DFT results

| Compound | Symmetry | Case | Method | Remark | Calculated band gap E_g [eV] | measured |
|---|---|---|---|---|---|---|
| calcium lanthanum zirconium oxide (CaLa2ZrO6) | R-3, #148 | (11-20) surface, thickness t = 6.0 Å | DFT (PBEsol) | doubtful: this method may have relaxed the cell to another structure than the given one | 3.5 | - |
| americium phosphide (AmP) | Fm-3m, #225 | (110) surface, thickness t = 11.9 Å | HSEsol | - | 0.0 | - |
| barium gallium tin arsenide (Ba2GaSnAs) | P21/m, #11 | (100) surface, thickness t = 15.0 Å | DFT (PBEsol) | - | 0.0 | - |
| barium calcium gold arsenide (BaCaAu2As2) | P-3m1, #164 | (11-20) surface, thickness t = 11.1 Å | HSEsol+SOC | doubtful: so small a gap may close between the k-points | 0.1 | - |
| ZnCN2 | I-42d, #122 | (110) surface, thickness t = 15.5 Å | r2SCAN+D3(BJ) | - | 3.4 | bulk ZnCN2 (I-42d): band gap = 4.32 eV (indirect gap) |
| calcium iron carbide (CaFeC) | P4/nmm, #129 | - | HSE12s | - | 0.0 | - |
| AlGa4P2As3 | Cm, #8 | - | mBEEF | - | 1.6 | - |
| Ca-Au-Ga compound Ca2AuGa | P4/mmm, #123 | - | HSE06 hybrid DFT | - | 0.0 | - |
| Mg-W-Rh compound MgWRh2 | P4/mmm, #123 | (110) surface, thickness t = 8.1 Å | HSE06 hybrid DFT | - | 0.0 | - |
| Li2GeS3 | Imm2 | - | DFT-LDA | - | 1.2 | - |
| HfNbPd | P4/nmm | (100) surface, 5.1 Å film | HSE06 hybrid DFT | - | 0.0 | - |
| strontium nickel copper silicide (SrNiCuSi) | P-6m2, #187 | - | HSE06 hybrid DFT | - | 0.0 | - |
| ZrNb2CrC4 | R3m | (11-20) surface, 7.9 Å film | DFT (PBEsol) | - | 0.0 | - |
| yttrium zinc germanide (YZn2Ge2) | Cmcm, #63 | (001) surface, thickness t = 4.0 Å | mBEEF | - | 0.0 | - |
| platinum nickel silicide (PtNi3Si4) | P21/m, #11 | (001) surface, thickness t = 11.3 Å | DFT-LDA | - | 0.0 | - |
| BeMg2TeSeS | Cm, #8 | - | N12-SX | - | 3.0 | - |
| Hf-Ni-Sn compound Hf2Ni2Sn | P42/mnm, #136 | (100) surface, thickness t = 7.0 Å | HSE06 hybrid DFT | - | 0.0 | - |
| Mn-Fe-Ni compound Mn3Fe3Ni4 | P4/mmm, #123 | - | HSE06 hybrid DFT | - | 0.0 | - |
| BaMnPF | P4/nmm, #129 | (100) surface, thickness t = 5.9 Å | r2SCAN meta-GGA | - | 0.0 | - |
| Hf-Cu-Zn compound HfCuZn | P-6m2, #187 | (11-20) surface, thickness t = 8.6 Å | HSE06 hybrid DFT | - | 0.0 | - |
| KAg3ZrSeS3 | R3m, #160 | - | evGW0@PBEsol | - | 2.3 | - |
| La-Ni-Cu compound LaNiCu2 | P-1, #2 | - | HSE12s | - | 0.0 | - |
| cerium titanium oxide (CeTi2O6) | P-31m, #162 | (11-20) surface, thickness t = 7.6 Å | HSE06 hybrid DFT | - | 3.5 | bulk CeTi2O6 (C2/m): band gap = 2.7 eV |
| La-Ag-Al compound La4AgAl | P4/mmm, #123 | - | r2SCAN meta-GGA | - | 0.0 | - |
| mercury sulfide (HgS) | Cmc21, #36 | - | SOGGA | - | 0.0 | HgS (cinnabar (alpha), P3121): band gap = 2.1 eV (direct) |
| CaTlTeI | R3m, #160 | freestanding sheet, 2-layer slab | SCAN+rVV10 | - | 0.9 | - |
| calcium lanthanum nitride (Ca2LaN2) | R-3m, #166 | - | r2SCAN+SOC | - | 0.0 | - |
| palladium nickel telluride (Pd2NiTe2) | Ibam, #72 | (110) surface, thickness t = 10.9 Å | r2SCAN meta-GGA | - | 0.0 | - |
| Sr-Ca-Mg compound Sr2CaMg3 | - | slab model of the (110) surface, around 9 Å in thickness, indices relative to the ordered structure's axes, outermost Ca exchanged for Ba | optB86b-vdW | - | 0.0 | - |
| Sc-V-Ru compound ScV3Ru4 | P4/mmm, #123 | - | DFT (PBEsol) | - | 0.0 | - |
| Ni-Cu compound Ni4Cu5 | I4/mmm, #139 | - | HSE06 hybrid DFT | - | 0.0 | - |
| magnesium mercury zinc selenide (MgHg2Zn2Se5) | I-4m2, #119 | - | HSE06 hybrid DFT | - | 1.3 | - |